Calculated properties

- GeSi5N8 [I-4, No. 82], +0.8% biaxial strain in the (001) plane: HSE06@PBE calculated lowest direct band-gap energy E_dir 5.334 eV
- MgZnO2 [P3m1], -1.5% uniaxial strain along [1-100]: revPBE calculated lowest direct band-gap energy E_dir 1.799 eV; vs observed: MgZnO2 (alloy, P63mc): band gap = 4.5 eV (film)
- Ti2Pd2AlP [R3m, No. 160]: LDA calculated lowest direct band-gap energy E_dir 0.571 eV
- LiNbO3-type lithium metatantalate: HSE06@PBE calculated lowest direct band-gap energy E_dir 5.768 eV; vs observed: smallest direct gap = 4.9 eV (298 K)
- BaLaBiCl8 [C2, No. 5], +2% uniaxial strain along [010]: PBE calculated lowest direct band-gap energy E_dir 3.172 eV
- Zr3SnS8, sheet: HSEsol calculated lowest direct band-gap energy E_dir 0.769 eV
- MgGeZnO3 [P3m1, No. 156]: PBE0 calculated lowest direct band-gap energy E_dir 2.646 eV
- ScInO3 [R3c, No. 161], at 3 GPa: HSE06 calculated lowest direct band-gap energy E_dir 4.535 eV